Within r2SCAN, La$_2$Br$_4$ICl (Amm2) (applied [010]–[100] shear of +2.4%) is found to have a ⟨d$_{NN}$⟩ of 3.021 Å, a shortest Cl–neighbor distance in the first coordination shell of 2.822 Å and a maximum first-shell Cl–neighbour separation r$_{max}$ of 2.822 Å.
Within r2SCAN, Zr$_2$NbMoN$_4$ (Pmm2) is found to have a mean atomic volume of 11.1 Å³ per atom.
Within DSH, HfZrSnS6 (R3) (at 1 GPa) is found to have a theoretical electronic band gap of 1.40 eV.
Within MACE-MPA-0 (machine-learned potential), Sr$_2$CuGa (R3m) is found to have a K$_0$ of 19 GPa.
Within PET-OMat-S (machine-learned potential), ZnNb$_2$B$_6$ (P6/mmm) is found to have a softest optical mode frequency at q = 0 (negative if unstable) of 96.95 cm^-1.
Within PBEsol, CsRb2InBrCl3 (Pm) is found to have a mean atomic volume of 36.7 Å³ per atom.
SrZnO$_2$ (strontium zinc oxide) (R$\bar{3}$m) ((10$\bar{1}$0) plane strained biaxially by +2%) was studied in r2SCAN, where its total (electronic + ionic) dielectric constant equals 6.9.
Li$_2$SOH$_2$ (Pmn2$_1$) was studied in r2SCAN+rVV10, where its formation enthalpy equals -1.26 eV per atom.
Within HSE06, Pb$_2$SeTe (Pmmn) is found to have a theoretical electronic band gap of 0.88 eV. In the lab, PbSe0.5Te0.5 (alloy, Fm-3m) shows a band gap of 0.3 eV (300 K, optical gap).
Within optB86b-vdW, cubic cadmium selenide (F$\bar{4}$3m) (-3% uniaxial strain parallel to [110]) is found to have a mean atomic volume of 28.8 Å³ per atom. In experiments on unstrained CdSe (P63mc), the volume is 28.05 Å³/atom (diffraction).
LiCl (lithium chloride) (P6$_3$/mmc) was studied in PET-OMat-S (machine-learned potential), where its mean atomic volume equals 20.0 Å³ per atom. In the lab, LiCl (Fm-3m) shows a volume of 17.00 Å³/atom (diffraction).
Within PBEsol, Ta$_3$Mo$_3$Pt$_2$ (R32) is found to have a mean atomic volume of 16.1 Å³ per atom.
Within r2SCAN, Hf$_2$ZrNbN$_4$ (Pmmm) is found to have a near-Fermi-level density of states (DOS, window half-width ≈ 0.2 eV) of 0.329 states/eV per atom.
ZrHfO$_4$ (I4$_1$/a) was studied in HSE06+BSE, where its n at 589 nm including e–h interaction equals 2.268.
BaMgZn$_2$Al$_2$ (P$\bar{3}$m1) was studied in GAM, where its near-Fermi-level density of states (DOS, window half-width ≈ 0.2 eV) equals 0.446 states/eV per atom.
Within PET-MAD-S 1.6+D3(BJ) (machine-learned potential), Mg$_2$Cd$_3$S$_3$Se$_2$ (R3m) ((0001) plane strained biaxially by -3%) is found to have a mean atomic volume of 24.3 Å³ per atom.